GaAl2 [I4/mmm], at 7.5 GPa
functional: revPBE
volume: 15.7 Å³ per atom

Ba2Zr6BCl17 [I4/m], at a pressure of 1 GPa
functional: PBE0@PBE
computed smallest direct gap: 2.442 eV

Ge2SSe [R-3m], at a pressure of 1 GPa
functional: r²SCAN
volume: 20.4 Å³ per atom

Pb3TiF10 [Pmmm]
functional: LDA
remark: doubtful
mean electron mass: 6.91 electron masses

Li2GeTeO6 [R3], -1.5% biaxial strain in the (11-20) plane
functional: PBE
lattice constant c: 13.04 Å
density: 5.377 g/cm³
mean distance to the nearest neighbour: 1.913 Å
shortest distance from Ge to its first shell of neighbours: 1.872 Å
longest distance from Ge to its first shell of neighbours: 1.979 Å
strain normal to the (11-20) plane: 0.823 %
measured: unstrained Li2GeTeO6 (R3): a = 4.996, c = 14.335 Å (single crystal, 273 K, single-crystal X-ray diffraction)

Ta2NbSi6 [C222]
functional: PBE
longest distance from Nb to its first shell of neighbours: 2.840 Å

1T-PtSe2 [P-3m1]
functional: LDA
density of states within about 0.2 eV of the Fermi level: 0.258 states/eV per atom

BaTaInSi2 [Cmmm]
functional: revTPSS
density of states within about 0.2 eV of the Fermi level: 0.702 states/eV per atom

MnGeCl6 [R3]
functional: LDA
remark: doubtful: it includes the strain energy of another functional's geometry
energy of formation: -1.00 eV per atom

PtPd2Ni3Si3 [Amm2], (010) in-plane biaxial strain of -1.6%
functional: PBE
lattice constant a: 3.452 Å
lattice constant b: 10.84 Å
lattice constant c: 6.089 Å
density: 9.735 g/cm³
mean distance to the nearest neighbour: 2.361 Å
shortest distance from Si to its first shell of neighbours: 2.313 Å

MgV2O6 [C2/m], at a pressure of 8 GPa
functional: PBEsol
remark: doubtful
mean electron mass: 3.06 electron masses

Ni3Sn3Sb [Cm], +0.5% biaxial strain in the (100) plane
functional: vdW-DF-C09
volume: 18.0 Å³ per atom

In5GaSe6, freestanding sheet, +3% in-plane biaxial strain
functional: PBE+rVV10L
computed smallest direct gap: 1.284 eV

InGa3N4 [Pm]
functional: SevenNet-0 (machine-learned potential)
volume: 12.7 Å³ per atom

wurtzite HgS [P63mc]
functional: PBE
bulk modulus: 50 GPa
measured: HgS (phase not stated): bulk modulus 68.6 GPa

Sc5B2N7 [C2/m]
functional: PBEsol
energy of formation: -1.27 eV per atom

Cs2Cd2Cl3Br3 [P-6m2], +1% biaxial strain in the (10-10) plane
functional: PBE
volume: 35.6 Å³ per atom

NaMnTlO3 [Fddd]
functional: r²SCAN
largest spin moment on one atom: 4.440 μB

CsSc3Au2Te6 [C2/m], under uniaxial strain of +1.5% in the [010] direction
functional: LDA
longest distance from Sc to its first shell of neighbours: 2.955 Å
mean transverse strain: -0.341 %

Ga2NbSbO8 [Cm]
functional: r²SCAN
mean electron mass: 0.45 electron masses

tetragonal BaTiO3, (001) in-plane biaxial strain of +0.75%
functional: GLLB-SC
computed band gap: 3.84 eV
measured: unstrained BaTiO3 (perovskite, P4mm): band gap 3.3 eV (approximate)

BaAuInAs2 [P3m1], under uniaxial strain of +1.5% in the [0001] direction
functional: PBEsol
energy relative to the unstrained cell: 1.042 meV/atom
uniaxial stress, positive in tension: 0.910 GPa

AgP2 [P2_1/c]
functional: PBEsol
hole mass (harmonic mean over directions): 0.283 m_e

NiTi [P2_1/m]
functional: PBE
volume: 13.8 Å³ per atom
measured: volume 13.73 Å³/atom (diffraction)

ZrNb5N6 [Cmmm], at a pressure of 6 GPa
functional: r²SCAN
density of states within about 0.4 eV of the Fermi level: 0.421 states/eV per atom

MgSiN2 [R3m]
functional: PBE
computed smallest direct gap: 1.569 eV
measured: MgSiN2 (Pna21): smallest direct gap 6.35 eV (film, optical transmittance)

Si3Ge5 [Cm]
functional: LDA
volume: 20.9 Å³ per atom

AlBN2 [P-6m2], at 0.5 GPa
functional: PBE+D3(BJ)
mean electron mass: 0.72 electron masses

Rb2ZrF6 [P-3m1]
functional: SCAN
remark: doubtful
hole mass (harmonic mean over directions): 7.889 m_e

BaSrTi2O6 [Amm2]
functional: r²SCAN
density: 5.554 g/cm³
mean distance to the nearest neighbour: 2.079 Å
lattice constant a: 7.891 Å
lattice constant b: 5.613 Å
lattice constant c: 5.625 Å
mean distance from the Sr site to its 5 nearest neighbours: 2.711 Å

PbZrO2Se [P4mm], (100) in-plane biaxial strain of -1%
functional: GLLB-SC
remark: doubtful
mean electron mass: 0.71 electron masses

AgLiS [Cmcm]
functional: PET-OMat-S (machine-learned potential)
remark: doubtful: it relaxed to a cell whose proportions differ from the given one's by over 8%
energy of formation: -0.65 eV per atom